First-principles data

Within SevenNet-l3i5 (machine-learned potential), tetragonal Co1 La2 O4 (I4/mmm, No. 139) is found to have a stiffness matrix element C44 of 29.86 GPa.
Within GGA-PBE, Mn2ZnAl (P4/mmm) (+0.8% uniaxial strain along [001]) is found to have a magnetic moment of 1.27 μB/atom.
orthorhombic Bi1 O6 Sn2 Ta1 (Pmm2, No. 25) was studied in r2SCAN+rVV10, where its crystallographic density D_x equals 7.470 g/cm³, its mean distance to the closest neighbouring atom equals 2.057 Å, its lattice constant a equals 3.854 Å, its b-axis lattice constant equals 7.941 Å, its unit-cell edge length c equals 5.254 Å and its average Sn-site bond length (6 nearest neighbors) equals 2.514 Å.
rhombohedral Li1 Nb2 O6 Rb1 (R3, No. 146) was studied in MACE-MPA-0 (machine-learned potential), where its G_Hill equals 18.33 GPa, its Young's modulus (Voigt–Reuss–Hill average) equals 48.20 GPa, its stiffness matrix element C11 equals 142.1 GPa, its stiffness matrix element C12 equals 63.74 GPa, its stiffness matrix element C13 equals 16.80 GPa and its stiffness matrix element C33 equals 32.47 GPa.
Within r²SCAN, hcp Ru (biaxial ε_∥ = +0.75%, (10-10) plane) is found to have a unit-cell edge length c of 4.295 Å, a crystallographic density D_x of 12.26 g/cm³, a mean distance to the closest neighbouring atom of 2.655 Å, a shortest Ru nearest-neighbour distance of 2.655 Å, a maximum first-shell bond length around ruthenium of 2.729 Å and a lattice strain perpendicular to the (10-10) planes of -0.454 %. In experiments on unstrained Ru (close-packed hexagonal, P63/mmc), a = 2.706, c = 4.282 Å. In experiments on unstrained Ru (hcp, P63/mmc), the density is 12.3 g/cm³ (293 K).
MoZr4N5 (Immm) was studied in r²SCAN, where its formation energy from the elements equals -1.64 eV per atom.
Ce3ZrO8 (C2/m) was studied in GGA-PBEsol, where its lattice constant a equals 12.42 Å, its b-axis lattice constant equals 3.772 Å, its unit-cell edge length c equals 6.512 Å, its crystallographic density D_x equals 7.066 g/cm³, its mean distance to the closest neighbouring atom equals 2.253 Å and its cell angle beta (conventional cell) equals 99.90 deg.
Within HSE, orthorhombic Hf1 Se4 Sn1 (Imma, No. 74) is found to have a computed lowest direct band-gap energy E_dir of 0.316 eV.
orthorhombic Ce1 Hf2 K1 O6 (Amm2, No. 38) (under 15 GPa pressure) was studied in MACE-MPA-0 (machine-learned potential), where its average volume per atom equals 12.9 Å³/atom.
monoclinic BaBiO3 (C2/m) (-2.4% biaxial strain in the (010) plane) was studied in r²SCAN, where its energy relative to the unstrained structure equals 14.77 meV per atom and its average in-plane normal stress (+ tensile, − compressive) equals -5.913 GPa.
Within GGA-PBEsol, trigonal As2 Ca1 Ga1 Li1 (P3m1, No. 156) (biaxial ε_∥ = -3.6%, (0001) plane) is found to have an energy relative to the unstrained structure of 21.96 meV per atom and an average in-plane normal stress (+ tensile, − compressive) of -4.862 GPa.
HfMo2N3 (P-3m1) was studied in GGA-PBEsol, where its formation energy from the elements equals -0.86 eV per atom.
rutile HfO2 (biaxial ε_∥ = +1.5%, (001) plane) was studied in GGA-PBE (remark: without LO-TO splitting), where its maximum zone-center phonon frequency (no LO-TO splitting) equals 744 1/cm. Experiment gives unstrained HfO2 (P21/c) a highest zone-centre phonon of 773 cm⁻¹ (Raman scattering).
Within GGA-PBEsol, ZrTiN2 (P-6m2) (-1.5% biaxial strain in the (0001) plane) is found to have a mean density of states in a window of roughly ±0.2 eV centred on E_F of 0.292 states/eV per atom, an energy relative to the unstrained structure of 9.486 meV per atom and an average in-plane normal stress (+ tensile, − compressive) of -9.338 GPa.
Within GGA-PBEsol, PdCoTe2Se2 (P2/m) is found to have an average Co-site bond length (6 nearest neighbors) of 2.413 Å.
MgZnAl4O8 (Cm) (-1.5% biaxial strain in the (001) plane) was studied in r²SCAN, where its lattice constant a equals 16.68 Å, its b-axis lattice constant equals 3.013 Å, its unit-cell edge length c equals 5.363 Å, its crystallographic density D_x equals 4.031 g/cm³, its mean distance to the closest neighbouring atom equals 1.876 Å and its shortest Al nearest-neighbour distance equals 1.761 Å.